tetragonal BaFe2As2 (I4/mmm), +3% uniaxial strain along [110] by PET-OMat-S (machine-learned potential) => volume 20.4 Å³/atom; vs measured: unstrained BaFe2As2 (I4/mmm): volume 20.43 Å³/atom (293 K, diffraction)